Simulation summary

[DFT-LDA] rock-salt MgSe (space group Fm-3m): mean electron effective mass = 0.27 m_e
[DFT (PBEsol)] TiCuSn (space group No. 186) (remark: doubtful): density of states within about 0.2 eV of the Fermi level = 0.513 states/eV per atom
[LDA (VWN)] B2 CoFe (space group Pm-3m): net magnetic moment = 2.2 μB/atom; vs expt.: saturation moment per atom 2.5 μB (ordered CsCl type, 298 K, atomically ordered, approximate value)
[MACE-MPA-0 (machine-learned potential)] ordered In0.75Al0.25P (space group No. 160): volume = 25 Å³/atom
[r2SCAN meta-GGA] PbSc2SnO6 (space group No. 155) (remark: doubtful: it includes the strain energy of another functional's geometry): formation energy = -2.5 eV/atom
[DFT (PBE)] LaSi2NbO8 (space group I-4m2) (remark: doubtful): mean electron effective mass = 5.91 m_e
[DFT (PBE)] Hf3Se5Te, two-dimensional (2D) nanosheet, -1.6% uniaxial strain along a shortest lattice vector: electron affinity = 4.9 eV
[r2SCAN meta-GGA] B2 CuZr: density of states within about 0.2 eV of the Fermi level = 1.362 states/eV per atom, mean Fermi velocity = 2.937 10⁵ m/s
[rigid-ion Morse (force field)] SnGe2O6 (space group No. 15), +1% biaxial strain in the (001) plane, other dimensions held (remark: without LO-TO splitting): highest zone-center phonon frequency = 1014 cm-1
[DFT (PBE)] Mg2SnSe6S, two-dimensional (2D) nanosheet: lattice constant a = 6.988 Å, mean distance to the nearest neighbour = 2.525 Å, height between the outermost atoms = 3.791 Å
[PET-OMat-S (machine-learned potential)] MoCrSb4 (space group P2/m), -1.5% biaxial strain in the (001) plane, other dimensions held: energy relative to the unstrained cell = 5.495 meV/atom, mean in-plane stress, positive in tension = -2.659 GPa
[AM05] PtNiGeSi (space group No. 6): density of states within about 0.2 eV of the Fermi level = 0.255 states/eV per atom
[GFN1-xTB (tight binding)] SiGe (space group R-3m): volume = 23 Å³/atom
[r2SCAN meta-GGA] Cu: bulk modulus = 164 GPa; vs expt.: bulk modulus 140 GPa (293 K, soft)
[r2SCAN meta-GGA] RuPt (space group No. 187), +1.5% biaxial strain in the (11-20) plane: volume = 15 Å³/atom
[DFT (PBE)] MgIr2Al (space group No. 225): volume = 14 Å³/atom
[PBE+D3] GeSSe (space group No. 156), -0.5% uniaxial strain along [1-100] (remark: doubtful: so small a gap may close between the k-points): calculated band gap = 0.0 eV
[DFT (PBEsol)] Fe3CoNi (space group No. 160): formation energy = 0.1 eV/atom
[HSE06 hybrid DFT] Ge3HfNb2O9 (space group No. 99): calculated band gap = 0.0 eV
[HSE06 hybrid DFT] ordered InP0.5As0.5 (space group No. 115), +3% uniaxial strain along [001]: calculated smallest direct gap = 0.788 eV
[r2SCAN meta-GGA] In2FeF4 (space group No. 139): spin polarisation near the Fermi level = -93.41 %, largest spin moment on one atom = 3.476 μB
[GFN1-xTB (tight binding)] ordered Ge1.5Si0.5C (space group No. 156), at 4 GPa: density of states within about 0.2 eV of the Fermi level = 0.511 states/eV per atom
[PET-OMAD-S (machine-learned potential)] LiLaGeP2 (space group No. 47) (remark: without LO-TO splitting): highest zone-center phonon frequency = 350 cm-1
[PET-OMAD-S (machine-learned potential)] CaF2 (space group No. 225): volume = 13 Å³/atom; vs expt.: volume 13.59 Å³/atom (diffraction)